{"compound": "InGaPSb", "space_group": "Pmm2", "method": "PW91", "remark": "without LO-TO splitting", "highest-frequency Γ mode without LO–TO splitting [cm^-1]": 290}
{"compound": "ScTaO4", "space_group": "P-4m2", "method": "GGA-PBEsol", "hole effective mass (harmonic mean over directions) [m0]": 1.185}
{"compound": "Ga2AlN3", "space_group": "P3m1", "system": "+3% uniaxial strain along [11-20]", "method": "DFT-LDA", "volume [A^3/atom]": 11}
{"compound": "ScYN2", "space_group": "C2", "method": "PET-OMAD-S (machine-learned potential)", "compression modulus [GPa]": 172}
{"compound": "NbSe2", "system": "two-dimensional (2D) nanosheet", "method": "GGA-PBEsol", "heat of formation [eV/atom]": -0.9}
{"compound": "ordered Al0.5Ga0.5N", "space_group": "P4/mmm", "method": "r2SCAN meta-GGA", "Voigt–Reuss–Hill shear modulus [GPa]": 193.3, "modulus of elasticity (Hill average) [GPa]": 465.1, "elastic modulus C11 [GPa]": 580.4, "elastic modulus C12 [GPa]": 18.17, "elastic modulus C13 [GPa]": 186.2}
{"compound": "Ag3Pt", "space_group": "Pm-3m", "system": "+2.25% biaxial strain parallel to (001)", "method": "PET-OMAD-S (machine-learned potential)", "strain energy per atom [meV per atom]": 5.086, "mean in-plane stress (negative in compression) [GPa]": 2.337}
{"compound": "Li2PtSb", "space_group": "F-43m", "method": "GGA-PBEsol", "average distance from each atom to its closest neighbor [Å]": 2.718, "unit-cell edge length a [Å]": 6.277, "mean distance d_avg of the 8 nearest atoms from the Sb site [Å]": 2.718}
{"compound": "SnSiSSe3", "system": "sheet", "method": "GGA-PBEsol", "remark": "doubtful", "workfunction [eV]": 5.5}
{"compound": "SrMg2As2", "space_group": "P-3m1", "method": "GGA-PBEsol", "hole effective mass (harmonic mean over directions) [m0]": 0.237}
{"compound": "ZrCo6Ge6", "space_group": "P6/mmm", "method": "PBE+SOC", "density of states N(E) averaged over approximately E_F ± 0.4 eV [states/eV per atom]": 0.681}
{"compound": "ordered InAs0.5Sb0.5", "space_group": "P-4m2", "method": "DFT-LDA", "heat of formation [eV/atom]": -0.1}
{"compound": "β-Ti", "method": "r2SCAN meta-GGA", "remark": "doubtful: the cell is unstable against strain in DFT", "elastic modulus C11 [GPa]": 89.44, "elastic modulus C12 [GPa]": 124.0, "elastic modulus C44 [GPa]": 43.67}
{"compound": "CdZnO2", "space_group": "P3m1", "system": "+1.5% biaxial strain in the (0001) plane", "method": "GGA-PBE", "lowest zone-center optical phonon frequency (negative if imaginary) [cm^-1]": 70.08}
{"compound": "Ga8P3As3Sb2", "space_group": "Pm", "method": "AM05", "remark": "doubtful: it includes the strain energy of another functional's geometry", "heat of formation [eV/atom]": -0.3}
{"compound": "Mo7CrN8", "space_group": "P3m1", "system": "+3.6% biaxial strain parallel to (0001)", "method": "GGA-PBEsol", "volume [A^3/atom]": 10}
{"compound": "PbSiCSn", "space_group": "P3m1", "method": "rev-vdW-DF2", "mass density [g cm⁻³]": 7.495, "average distance from each atom to its closest neighbor [Å]": 2.449, "unit-cell edge length a [Å]": 3.285, "c-axis length [Å]": 26.03, "mean first-shell distance at the Pb site [Å]": 3.054}
{"compound": "In5GaSe6", "system": "sheet, -1.5% biaxial strain in its plane", "method": "SevenNet-0 (machine-learned potential)", "strain energy per atom [meV per atom]": 3.297, "average in-plane stress σ_2D (+ tensile, − compressive) [N/m]": -1.039}
{"compound": "GaAlAsSb", "space_group": "P3m1", "method": "PET-MAD-S 1.6 (machine-learned potential)", "volume [A^3/atom]": 26}
{"compound": "Sb2S3", "space_group": "C2/m", "system": "+3% biaxial strain parallel to (001)", "method": "vdW-DF-C09", "strain energy per atom [meV per atom]": 9.215, "mean in-plane stress (negative in compression) [GPa]": 1.980}
{"compound": "CrB-type YbSi", "method": "r2SCAN meta-GGA", "remark": "doubtful: the average over energy may be far from the value at the Fermi level itself, and can even change the other way", "density of states N(E) averaged over approximately E_F ± 0.2 eV [states/eV per atom]": 3.083}
{"compound": "ordered Mo0.5W0.5B4", "space_group": "C2/m", "system": "-1.2% [001] uniaxial strain", "method": "GGA-PBEsol", "unit-cell edge length a [Å]": 7.619, "cell parameter along the b axis [Å]": 2.956, "c-axis length [Å]": 7.508, "mass density [g cm⁻³]": 7.279, "average distance from each atom to its closest neighbor [Å]": 1.855, "shortest B–neighbor distance in the first coordination shell [Å]": 1.770}
{"compound": "NaAgBrI", "space_group": "R3m", "method": "MACE-MPA-0 (machine-learned potential)", "heat of formation [eV/atom]": -1.0}
{"compound": "Ta2GaC MAX phase", "space_group": "P63/mmc", "system": "-0.5% [0001] uniaxial strain", "method": "GGA-PBE", "density of states N(E) averaged over approximately E_F ± 0.2 eV [states/eV per atom]": 0.398, "strain energy per atom [meV per atom]": 0.288, "σ (uniaxial, tension positive) [GPa]": -0.990}
{"compound": "ordered GaSe0.75S0.25", "space_group": "R3m", "system": "-0.8% biaxial strain parallel to (0001)", "method": "PET-OMat-S+D3(BJ) (machine-learned potential)", "strain energy per atom [meV per atom]": 1.141, "mean in-plane stress (negative in compression) [GPa]": -0.998}
{"compound": "wurtzite CuI", "method": "GGA-PBE", "lowest zone-center optical phonon frequency (negative if imaginary) [cm^-1]": 41.30}
{"compound": "ordered Zr0.25Ti0.75O2", "space_group": "P-4m2", "system": "-3.6% biaxial strain parallel to (110)", "method": "rev-vdW-DF2", "volume [A^3/atom]": 12}
{"compound": "ordered Mg0.75Cd0.25O", "space_group": "Pm-3m", "system": "+2% biaxial strain parallel to (110)", "method": "WC", "strain energy per atom [meV per atom]": 8.193, "mean in-plane stress (negative in compression) [GPa]": 5.918}
{"compound": "rutile SnO2", "system": "-1% [100] uniaxial strain", "method": "MACE-MPA-0 (machine-learned potential)", "strain energy per atom [meV per atom]": 0.481, "σ (uniaxial, tension positive) [GPa]": -1.215}
{"compound": "AlGa2P3", "space_group": "I-4m2", "system": "+1% biaxial strain parallel to (001)", "method": "GGA-PBEsol", "volume [A^3/atom]": 20}
{"compound": "MgZn3O4", "space_group": "P3m1", "system": "+1.6% biaxial strain in the (0001) plane, other dimensions held", "method": "HSE06@PBE", "calculated band gap E_g [eV]": 2.9, "measured": "Mg0.25Zn0.75O (alloy, wurtzite, P63mc): band gap = 3.8 eV (film, 300 K, optical absorption)"}
{"compound": "K2PbSnCl6", "space_group": "P4/mmm", "method": "HSE06@PBE", "calculated lowest direct bandgap [eV]": 1.920}